Sn2Se (P63/mmc, #194) was studied in r²SCAN, where its volume per atom equals 26.5 Å³ per atom. Within HSE, In2AlGaTe2Se2 (P1, #1) is found to have an E_f of -0.53 eV/atom. Cs4RbCuO2S (P4/mmm, #123) was studied in GGA-PBEsol (remark: without LO-TO splitting), where its top zone-centre optical mode equals 623 1/cm. Tl2LiAgThO4 (Cm, #8) was studied in MACE-MPA-0 (machine-learned potential) (remark: without LO-TO splitting), where its top zone-centre optical mode equals 722 1/cm. Within r²SCAN, YLaSi2 (Pmc21, #26) (at the lattice parameters of CaLaSi2) is found to have a λep of 0.413 and an electron MFP at 300 K of 3.954 nm. Cs2HfBr5I (I4mm) (+1% uniaxial strain along [110]) was studied in PET-OMat-S (machine-learned potential), where its volume per atom equals 41.3 Å³ per atom. Within HSE, TiV2Mo (F-43m, #216) is found to have a calculated energy band gap of 0.00 eV. HfZrSe2Te2 (P-3m1, #164) was studied in HSE06+D3(BJ), where its mean density of states in a window of roughly ±0.2 eV centred on EF equals 0.176 states/eV per atom, its Hill-averaged shear modulus GH equals 29.82 GPa, its Young's modulus E in the Hill approximation equals 71.09 GPa, its elastic stiffness constant C11 equals 99.46 GPa, its elastic stiffness constant C12 equals 16.57 GPa and its elastic stiffness constant C13 equals 14.36 GPa. Within LDA, Mg2Sc2Ag3Zn (P-4m2, #115) is found to have a mean density of states in a window of roughly ±0.2 eV centred on EF of 0.596 states/eV per atom. Hg2Ag3 (C2/m, #12) was studied in SOGGA, where its mean density of states in a window of roughly ±0.2 eV centred on EF equals 0.263 states/eV per atom. CaZr2TeO8 (Cmmm, #65) (+1.5% (001) biaxial strain) was studied in r²SCAN (remark: without LO-TO splitting), where its top zone-centre optical mode equals 764 1/cm. monteponite (CdO) (-0.8% (001) biaxial strain) was studied in LAK, where its volume per atom equals 13.6 Å³ per atom. When unstrained CdO (Fm-3m) is measured, the volume is 12.94 Å³/atom (diffraction). Within PET-OMAD-S (machine-learned potential), Ba2SrAl2As4 (C2/m, #12) (remark: without LO-TO splitting) is found to have a top zone-centre optical mode of 356 1/cm. Ti3ReNi2 (P4/mmm, #123) was studied in vdW-DF-cx, where its E_f equals -0.42 eV/atom. Sc2AgZn (P4/mmm, #123) was studied in vdW-DF3-opt1, where its mean density of states in a window of roughly ±0.2 eV centred on EF equals 0.835 states/eV per atom and its average electron speed at the Fermi level equals 2.610 10⁵ m/s. TaTi2N3 (P31m, #157) was studied in r²SCAN+SOC, where its volume per atom equals 12.4 Å³ per atom.